{"formula": "MgMnCoPt", "sg": "P42/mmc", "xc": "HSE", "density of states within about 0.4 eV of the Fermi energy [states/eV per atom]": 0.361, "spin polarization near the Fermi level [%]": -35.21, "largest atomic spin magnetic moment [μ_B]": 4.014}
{"formula": "tetragonal Pd12NiSn3", "sg": "P4/mmm", "xc": "GGA-PBEsol", "remark": "doubtful: the average over energy may be far from the value at the Fermi level itself, and can even change the other way", "density of states within about 0.4 eV of the Fermi energy [states/eV per atom]": 0.859}
{"formula": "Ag6PO5Br", "sg": "F-43m", "xc": "DFT-LDA", "density of states within about 0.4 eV of the Fermi energy [states/eV per atom]": 0.429}
{"formula": "Pd3Ni3GeSi5", "sg": "P4mm", "xc": "HSE", "density of states within about 0.4 eV of the Fermi energy [states/eV per atom]": 0.225}
{"formula": "trigonal Hf3TaSe7Te", "sg": "P3m1", "xc": "rev-vdW-DF2", "density of states within about 0.4 eV of the Fermi energy [states/eV per atom]": 0.273}
{"formula": "Co2B", "sg": "Pnma", "xc": "OFR2", "density of states within about 0.4 eV of the Fermi energy [states/eV per atom]": 0.914, "spin polarization near the Fermi level [%]": -22.70, "largest atomic spin magnetic moment [μ_B]": 1.051, "experiment": "Co2B (I4/mcm): ordered moment 0.764 μB (for Co, saturation magnetization)"}
{"formula": "tetragonal Fe2CoPd9", "sg": "P4/mmm", "case": "+2.25% shear deformation between [001] and [100]", "xc": "GGA-PBEsol", "density of states within about 0.4 eV of the Fermi energy [states/eV per atom]": 1.140, "spin polarization near the Fermi level [%]": -53.59, "largest atomic spin magnetic moment [μ_B]": 3.232, "E_strain [meV atom⁻¹]": 2.392, "shearing stress [GPa]": 2.464}
{"formula": "CaTi2O4", "sg": "Cmcm", "case": "+4.5% shear strain between [100] and [001]", "xc": "GFN1-xTB (tight binding)", "density of states within about 0.4 eV of the Fermi energy [states/eV per atom]": 0.822, "E_strain [meV atom⁻¹]": 2.314, "shearing stress [GPa]": 2.818}
{"formula": "TaW4MoC6", "sg": "P3m1", "xc": "r²SCAN-L", "density of states within about 0.4 eV of the Fermi energy [states/eV per atom]": 0.449}
{"formula": "monoclinic WCr10", "sg": "C2/m", "case": "biaxially strained by +0.5% in the (010) plane", "xc": "GGA-PBEsol", "density of states within about 0.4 eV of the Fermi energy [states/eV per atom]": 0.769, "E_strain [meV atom⁻¹]": 1.078, "avg. in-plane stress (+ = tension) [GPa]": 2.917}
{"formula": "trigonal VMo3S7Se", "sg": "P3m1", "case": "lattice parameters set to NbMo3S7Se values", "xc": "r²SCAN", "density of states within about 0.4 eV of the Fermi energy [states/eV per atom]": 0.117, "spin polarization near the Fermi level [%]": -36.02, "largest atomic spin magnetic moment [μ_B]": 0.987}
{"formula": "orthorhombic Ti6Nb3FeCo2", "sg": "Cmmm", "xc": "r²SCAN", "density of states within about 0.4 eV of the Fermi energy [states/eV per atom]": 0.802, "spin polarization near the Fermi level [%]": 5.12, "largest atomic spin magnetic moment [μ_B]": 1.188}
{"formula": "B2 CoSi", "case": "NSP calculation", "xc": "rVV10", "density of states within about 0.4 eV of the Fermi energy [states/eV per atom]": 0.942, "total energy with respect to the ferromagnetically initialised solution [meV per Co atom]": 25.46}
{"formula": "Ag2CuIn9", "sg": "C2/m", "xc": "WC", "density of states within about 0.4 eV of the Fermi energy [states/eV per atom]": 0.373}
{"formula": "monoclinic VAu4", "sg": "C2/m", "case": "+1.2% shear deformation between [010] and [100]", "xc": "GGA-PBEsol", "density of states within about 0.4 eV of the Fermi energy [states/eV per atom]": 0.764, "E_strain [meV atom⁻¹]": 0.533, "shearing stress [GPa]": 0.866}
{"formula": "tetragonal LiZrCoPb", "sg": "P4_222", "xc": "r²SCAN", "density of states within about 0.4 eV of the Fermi energy [states/eV per atom]": 0.408, "spin polarization near the Fermi level [%]": -9.57, "largest atomic spin magnetic moment [μ_B]": 1.312, "ΔE vs. F-43m order [meV atom⁻¹]": 130.5}
{"formula": "trigonal TaSn4S6Se4", "sg": "P3m1", "xc": "optB86b-vdW", "density of states within about 0.4 eV of the Fermi energy [states/eV per atom]": 0.196}
{"formula": "orthorhombic HfZrTi6Ge4", "sg": "Amm2", "xc": "r²SCAN", "density of states within about 0.4 eV of the Fermi energy [states/eV per atom]": 0.928}
{"formula": "cubic ZrSi3", "sg": "Pm-3m", "xc": "HSE", "density of states within about 0.4 eV of the Fermi energy [states/eV per atom]": 0.386}
{"formula": "tetragonal ScCoC", "sg": "P4_2/mmc", "case": "ferromagnetically ordered", "xc": "r²SCAN", "density of states within about 0.4 eV of the Fermi energy [states/eV per atom]": 0.460, "spin polarization near the Fermi level [%]": -10.62}
{"formula": "monoclinic LiVS2", "sg": "C2/m", "xc": "GGA-PBEsol", "density of states within about 0.4 eV of the Fermi energy [states/eV per atom]": 0.555, "largest atomic spin magnetic moment [μ_B]": 0.915}
{"formula": "GaAl5N5Sb", "sg": "P3m1", "xc": "rSCAN", "density of states within about 0.4 eV of the Fermi energy [states/eV per atom]": 0.089}
{"formula": "TiAlN2", "sg": "Cm", "xc": "r²SCAN-L", "density of states within about 0.4 eV of the Fermi energy [states/eV per atom]": 0.323}
{"formula": "hexagonal HfMo6P4", "sg": "P-6m2", "case": "3 GPa", "xc": "HSE", "density of states within about 0.4 eV of the Fermi energy [states/eV per atom]": 0.467}
{"formula": "CdGeAs2", "sg": "Amm2", "case": "on the lattice of CdSiAs2", "xc": "r²SCAN", "density of states within about 0.4 eV of the Fermi energy [states/eV per atom]": 0.239}
{"formula": "tetragonal Ti4CoCu8Al3", "sg": "P4/mmm", "case": "8 GPa", "xc": "r²SCAN", "density of states within about 0.4 eV of the Fermi energy [states/eV per atom]": 0.536, "spin polarization near the Fermi level [%]": 3.13, "largest atomic spin magnetic moment [μ_B]": 1.740}
{"formula": "RhMnNi2Se8", "sg": "C2/m", "case": "at 1 GPa", "xc": "HSE", "remark": "not the ground state", "density of states within about 0.4 eV of the Fermi energy [states/eV per atom]": 0.250, "spin polarization near the Fermi level [%]": 37.95, "largest atomic spin magnetic moment [μ_B]": 3.658}
{"formula": "monoclinic C4H12AgN2O6", "sg": "C2/c", "xc": "HSE06+D3(BJ)", "density of states within about 0.4 eV of the Fermi energy [states/eV per atom]": 0.108}
{"formula": "rhombohedral GeSi4C2", "sg": "R3m", "case": "under biaxial strain of +1.5% in the (0001) plane, other dimensions fixed", "xc": "GGA-PBEsol", "density of states within about 0.4 eV of the Fermi energy [states/eV per atom]": 0.199, "E_strain [meV atom⁻¹]": 3.752, "avg. in-plane stress (+ = tension) [GPa]": 2.986}
{"formula": "Cs2NiRhS4", "sg": "P2/c", "case": "-3% uniaxial strain along [010]", "xc": "GGA-PBEsol", "density of states within about 0.4 eV of the Fermi energy [states/eV per atom]": 0.417, "spin polarization near the Fermi level [%]": 42.37, "largest atomic spin magnetic moment [μ_B]": 0.584, "E_strain [meV atom⁻¹]": 5.857, "uniaxial stress (+ tensile, − compressive) [GPa]": -2.879}
{"formula": "IrCr2SbO8", "sg": "Cmmm", "case": "-1.5% uniaxial strain along [001]", "xc": "r²SCAN", "remark": "doubtful", "density of states within about 0.4 eV of the Fermi energy [states/eV per atom]": 0.211, "spin polarization near the Fermi level [%]": 85.96, "largest atomic spin magnetic moment [μ_B]": 2.633, "E_strain [meV atom⁻¹]": 3.139, "uniaxial stress (+ tensile, − compressive) [GPa]": -6.180}
{"formula": "orthorhombic BeCu2PbSe4", "sg": "Ama2", "xc": "BEEF-vdW", "density of states within about 0.4 eV of the Fermi energy [states/eV per atom]": 0.417}